We ran DFT (r2SCAN) on CaLa2MgAl2 (Cmmm) and found that its atomic volume is 28.4 Å^3/atom.
When tetragonal Cs2NaYBr6 (No. 87) is calculated with r2SCAN+rVV10, the atomic volume is 35.2 Å^3/atom. When Cs2NaYBr6 (Fm-3m) is measured, the volume is 36.12 Å³/atom (diffraction).
We ran HSE06+D3 on monoclinic HfSeS2 (No. 11) and found that its atomic volume is 20.8 Å^3/atom.
When monoclinic Li3TcO5 (No. 9) is calculated with DFT (r2SCAN), the atomic volume is 11.2 Å^3/atom.
We ran r2SCAN+rVV10 on tetragonal CsNa(OH)2·4H2O (No. 99) and found that its atomic volume is 9.2 Å^3/atom.
When tetragonal Na2ScAgBi2 (No. 115) is calculated with r2SCAN+rVV10, the atomic volume is 28.8 Å^3/atom.
We ran DFT (r2SCAN) on cubic CoMnO3 (No. 204) and found that its atomic volume is 9.1 Å^3/atom.
When orthorhombic lithium tantalate (No. 52) is calculated with DFT (r2SCAN), the atomic volume is 11.1 Å^3/atom. Experimentally, LiTaO3 (R3c) has a volume of 10.57 Å³/atom (293 K, diffraction).
When cubic LiLuPt2 (No. 225) is calculated with DFT-PBE, the atomic volume is 17.4 Å^3/atom.
We ran DFT (r2SCAN) on hexagonal FeIr3 (No. 194) and found that its atomic volume is 13.8 Å^3/atom.
We ran r2SCAN+U on trigonal BaNi2TeO6 (No. 149) and found that its atomic volume is 14.7 Å^3/atom.
We ran r2SCAN+rVV10 on rhombohedral Cs3Au3P2 (No. 166) and found that its atomic volume is 31.2 Å^3/atom.